Computed values

bismuth fluoride (BiF₃) [Pnma], (010) facet, 3.6 Å thick film by HSE06@PBE → calculated bandgap energy 5.7 eV
InAl₂Sc₃N₆ [Cm] by SCAN → calculated bandgap energy 1.6 eV
Sn₄S₅Se₃ [Pm], nanosheet, 1 ML by HSE06 → calculated bandgap energy 1.7 eV [measured: bulk SnS1.25Se0.75 (alloy, P-3m1): optical gap 1.71 eV (300 K, piezoreflectance)]
Zn₂STe [P4̄m2] by HSE06@PBE → calculated bandgap energy 1.8 eV [measured: ZnS0.5Te0.5 (alloy): band gap 2.36 eV]
YKS₂ [R3̄m] by PBEsol → calculated bandgap energy 2.2 eV [measured: YKS2 (R-3m): band gap 4.01 eV (doped, band edge in photoluminescence excitation)]
(110) rock salt tin monoselenide surface [Fm3̄m], 4.2 Å thick film by HSE06 → calculated bandgap energy 1.8 eV [measured: bulk SnSe (Pnma): band gap 0.88 eV (polycrystal, 95% dense, UV-Vis-NIR reflectance)]
GaLiNaH₂, (110) thin film, roughly 8 angstroms thick, using the ordered phase's crystallographic axes, outermost sodium atoms replaced by silver by PBE → calculated bandgap energy 0.0 eV
corundum-type indium(III) oxide [R3̄c] by HSE06@PBE → calculated bandgap energy 2.6 eV [measured: band gap 3.0 eV (corundum type, approximate)]
(010) Al₂PtCo surface [Pmc2₁], 5.2 Å thick film by PBE → calculated bandgap energy 0.0 eV
(112̄0) HfCaO₂F₂ surface [R3m], 5.6 Å thick film by HSE06@PBE → calculated bandgap energy 6.1 eV
MoWS₄ [P6̄m2] by HSEsol → calculated bandgap energy 1.3 eV [measured: MoWS4 (alloy, P63/mmc): band gap 1.4 eV (photoluminescence at ambient conditions)]
WTa, (100) thin film, thickness of about 11 Å, with substitution of the outermost W by Nb by rev-vdW-DF2 → calculated bandgap energy 0.0 eV